intermetallic Ti5Ag in Cmmm, orthorhombic by EAM (force field) (remark: without LO-TO splitting) -> highest zone-center phonon 270 cm-1
Cu2CdGeS4 in I-42m by HSE06 -> calculated smallest direct gap 1.646 eV [expt.: Cu2CdGeS4 (orthorhombic, Pmn21): band gap 2.05 eV]
scheelite-type CaMoO4 in I41/a, -0.5% biaxial strain in the (110) plane by HSE06 -> calculated band gap 5.0 eV [expt.: unstrained CaMoO4 (I41/a): band gap 4.76 eV (single crystal, optical absorption edge)]
nickel gold silicide (Ni2AuSi) in P4/mmm, tetragonal by SevenNet-0 (machine-learned potential) -> bulk modulus 180 GPa
Ti3MgN2 in P63/mmc by r2SCAN -> calculated band gap 0.0 eV
Cu2HgGeSe2Te2 in Fmm2, -1.6% biaxial strain in the (010) plane by LDA -> volume 24 Å³/atom
ordered Hg0.75Cd0.25S0.5Se0.5 in Cmm2, orthorhombic by B1WC (remark: doubtful: the run may have ended in a false, metastable or unconverged electronic or spin state) -> calculated smallest direct gap 0.208 eV
ordered AlSb0.25As0.75 in P-43m, cubic by PBEsol (remark: doubtful) -> mean electronic relative permittivity 10.40, mean lattice thermal conductivity at 300 K 40.65 W/(m K), mean lattice thermal conductivity at 300 K with a single isotope of each element 41.10 W/(m K), long-wavelength refractive index (mean over directions) 3.225
LaFClI in R3m, -1.5% biaxial strain in the (0001) plane by r2SCAN+D3(BJ) -> lowest optical phonon at the zone centre (negative if imaginary) 81.09 cm⁻¹
CaGa2P2O7 in R32, rhombohedral, lattice fixed to that of CaGa2As2O7 by HSE06 (remark: without LO-TO splitting) -> highest zone-center phonon 1019 cm-1
ordered Ga0.25Al0.75P0.25As0.75 in Cm, monoclinic by r2SCAN0 -> calculated band gap 2.9 eV
ordered SrTe0.2S0.6Se0.2 in Cm, monoclinic by r2SCAN -> longitudinal speed of sound in a polycrystal 4.593 km/s, transverse speed of sound in a polycrystal 2.728 km/s, elastic Debye temperature 288.9 K
Ga4Se3S2 in C2/m, monoclinic by MACE-MPA-0 (machine-learned potential) -> shear modulus (Hill average) 24.05 GPa, Young's modulus (Hill average) 61.78 GPa, Poisson's ratio (Hill average) 0.284, longitudinal speed of sound in a polycrystal 4.011 km/s, transverse speed of sound in a polycrystal 2.201 km/s, elastic Debye temperature 262.5 K
molybdenum cobalt phosphide (MoCoP) in P-62m, hexagonal by r2SCAN -> formation energy -0.6 eV/atom
intermetallic WPt5 in P-62m, hexagonal, uniaxial [1-100] strain of +3% by EAM (force field) -> lowest optical phonon at the zone centre (negative if imaginary) 46.16 cm⁻¹
intermetallic Nb2FePtSn2 in I-42d, tetragonal by PET-OMat-S (machine-learned potential) -> formation energy -0.4 eV/atom